DFT results

crystal & space group & system & functional & calculated energy gap [eV] & experiment \\
\hline
chalcopyrite BeSiAs$_{2}$(110) slab & No. 122 & 15.1 Å thick film & WC & 0.38 & - \\
α-PbO2-type GeO2 & Pbcn & (100) surface, 6.5 Å film & HSE06@PBE & 3.58 & bulk GeO2 (rutile, P42/mnm): band gap 4.68 eV (10 K, optical absorption) \\